Simulation summary

We ran HSE06 hybrid DFT on K$_4$Sc$_3$SbS$_8$ in C2/m and found that its theoretical least direct gap is 2.42 eV.

We ran r2SCAN meta-GGA on BiBO3 in R-3c and found that its volume is 13.1 Å³ per atom. In the lab, BiBO3 (P21/c) shows a volume of 13.07 Å³/atom (diffraction).